DFT-HSE06 run on KLiO [F-43m] (remark: doubtful) finished: hole mass (harmonic mean over directions) = 4.087 m_e
DFT-r2SCAN run on Nb3Au [Cmmm] finished: electron-phonon coupling constant λ = 0.523, electrons' mean free path at 300 K = 5.871 nm
DFT-HSE06 run on TaRh2Al [P4/mmm] (remark: doubtful: it includes the strain energy of another functional's geometry) finished: formation energy = -1.02 eV per atom
HISS run on Ca2Ga3 [Immm] finished: density of states within about 0.2 eV of the Fermi level = 0.437 states/eV per atom
DFT-HSE06 run on Ba2La2InGa3Al4 [I4mm] finished: volume = 27.5 Å³ per atom
r2SCAN+rVV10 run on TiRu [Pnma] finished: theoretical band gap = 0.00 eV; vs experimental value: TiRu (B2, Pm-3m): band gap 0 eV (a metal, no gap)
DFT-HSE06 run on CsRbHCl [R3m], under biaxial strain of +0.8% in the (0001) plane finished: lattice constant a = 4.664 Å, lattice constant c = 22.76 Å, density = 2.960 g/cm³, mean distance to the nearest neighbour = 3.223 Å, shortest distance from Rb to its first shell of neighbours = 3.167 Å, longest distance from Rb to its first shell of neighbours = 3.310 Å
DFT-HSE06 run on HfPtPdAu [I-4m2] finished: formation energy = -0.94 eV per atom
rSCAN run on Al4P2AsSb [Amm2], under biaxial strain of -1.5% in the (001) plane finished: energy relative to the unstrained cell = 4.074 meV/atom, mean in-plane stress, positive in tension = -1.889 GPa
PET-MAD-S 1.6 (machine-learned potential) run on K2SnZn2Te4 [C2/m] finished: shear modulus (Hill average) = 12.49 GPa, Young's modulus (Hill average) = 31.05 GPa, Poisson's ratio (Hill average) = 0.243, longitudinal speed of sound in a polycrystal = 2.793 km/s, transverse speed of sound in a polycrystal = 1.626 km/s, elastic Debye temperature = 167.9 K
DFT-r2SCAN run on LiRhAl2 [Fm-3m] finished: volume = 13.5 Å³ per atom; vs experimental value: volume 13.35 Å³/atom (diffraction)
DFT-HSE06 run on In3Ga5P2As6 [R3m], P = 3 GPa finished: volume = 23.4 Å³ per atom
DFT-HSE06 run on AgBiO2 [C2/m] finished: theoretical band gap = 2.50 eV
DFT-r2SCAN run on RuCd2 [P4/mmm] (remark: without LO-TO splitting) finished: highest zone-center phonon = 228 cm⁻¹
DFT-PBEsol run on Cs2Rb2NaAg3S4 [Fmm2] finished: lowest optical phonon at the zone centre (negative if imaginary) = 33.50 cm⁻¹
PET-OMat-S (machine-learned potential) run on Y4CNS2 [P2/m] finished: shear modulus (Hill average) = 75.99 GPa, Young's modulus (Hill average) = 184.8 GPa, Poisson's ratio (Hill average) = 0.216, longitudinal speed of sound in a polycrystal = 6.445 km/s, transverse speed of sound in a polycrystal = 3.879 km/s, elastic Debye temperature = 484.5 K
DFT-PBEsol run on Ca2AuSn [P4/mmm] finished: volume = 24.9 Å³ per atom
DFT-HSE06 run on CuNb2S5O [P1], uniaxially strained by +4.5% along [010], zero transverse strain finished: density of states within about 0.2 eV of the Fermi level = 0.198 states/eV per atom, energy relative to the unstrained cell = 10.69 meV/atom, uniaxial stress, positive in tension = 3.500 GPa
PET-OMat-S (machine-learned potential) run on Hf2Zr2CN3 [Pmm2] finished: formation energy = -1.64 eV per atom
rVV10 run on Hf3ZrTi2N6 [P-6m2] finished: volume = 11.4 Å³ per atom
GW (G0W0 from HSE06) run on CsRbAgSb [Ama2], +3% biaxial strain in the (001) plane, other dimensions held finished: theoretical band gap = 1.99 eV
PBEsol+DMFT run on Cu2VTe2S2 [Cmm2] finished: largest lasting moment of a d shell in the paramagnet = 0.079 μB, largest instantaneous moment of a d shell = 1.798 μB, mass enhancement of the quasiparticles = 1.026
DFT-r2SCAN run on Cs2HgClBr3 [Immm], under biaxial strain of -1% in the (100) plane finished: energy relative to the unstrained cell = 0.812 meV/atom, mean in-plane stress, positive in tension = -0.343 GPa
DFT-HSE06 run on TaNb2Ti2Mo [Cmmm] finished: theoretical band gap = 0.00 eV